DFT results

Within r2SCAN+rVV10, Pd4Al in #198 is found to have a formation energy of -0.51 eV/atom.

LaZn11 in I41/amd was studied in revTPSS, where its formation energy equals -0.24 eV/atom. As measured, it has a formation enthalpy of -257 kJ/mol (give or take 0.024, at 298 K, by solution calorimetry in tin).

Within DFT (r2SCAN), LaPtAl in #62 is found to have a formation energy of -1.13 eV/atom.

Within r2SCAN+U, Cu20TaO12(AsO4)7 in #1 is found to have a formation energy of -1.16 eV/atom.

Within DFT (r2SCAN), LaTh3S4 in #12 is found to have a formation energy of -2.13 eV/atom.

SmHf2Rh3 in P4/mmm was studied in DFT (r2SCAN), where its formation energy equals -0.89 eV/atom.

ThTaC2 in #62 was studied in DFT (r2SCAN), where its formation energy equals -0.60 eV/atom.

alpha-ScO(OH) was studied in hybrid DFT (HSE06), where its formation energy equals -2.74 eV/atom. In experiments on ScO(OH) (orthorhombic), the formation enthalpy is -1093.3 kJ/mol (298 K).